Formula & Space group & Case & Method & Remark & Result & lab value \\
\hline
Co$_2$Ge$_3$Pt$_5$Si & No. 156 & - & MACE-MPA-0 (machine-learned potential) & - & E$_f$ -0.25 eV/atom & - \\
AlN$_2$Nb$_3$ & No. 194 & - & SevenNet-l3i5 (machine-learned potential) & without LO-TO splitting & ω$_{max}$(Γ) 559 cm^-1 & - \\
CsI$_3$Mn & No. 221 & - & r2SCAN & - & maximum local spin moment 4.435 Bohr magnetons & CsI3Mn (P63/mmc): ordered moment = 3.7 μB (for Mn, at a low temperature, by neutron scattering) \\
Mg$_3$Nb$_6$O$_{11}$ & No. 164 & (0001) in-plane biaxial strain of -1.5% & PBEsol & - & cell volume per atom 11.5 Å³/atom & unstrained Mg3Nb6O11 (P-3m1): volume = 11.80 Å³/atom (diffraction) \\
Ga$_3$HgIr$_4$ & No. 123 & lattice parameters set to Ir$_4$ZnGa$_3$ values & r2SCAN & - & R at 589 nm 49.15 %; index of refraction at 589 nm 3.389; optical constant k at λ = 589 nm 2.719; index of refraction at 193 nm 2.456; optical constant k at λ = 193 nm 1.505 & - \\
Ge$_2$Se$_6$Te & No. 12 & - & rev-vdW-DF2 & - & cell volume per atom 24.5 Å³/atom & - \\
BrClCsO$_8$Rb & No. 160 & - & r2SCAN & - & calculated bandgap energy 4.13 eV & - \\
cinnabar-type HgSe & - & shear strain of +1.2% between the [11$\bar{2}$0] and [1$\bar{1}$00] directions & evGW@r²SCAN & - & calculated E$_g$ (direct) 1.749 eV; median energy of optical transitions 4.518 eV & unstrained HgSe (F-43m): band gap = 0.0 eV (zero-gap material) \\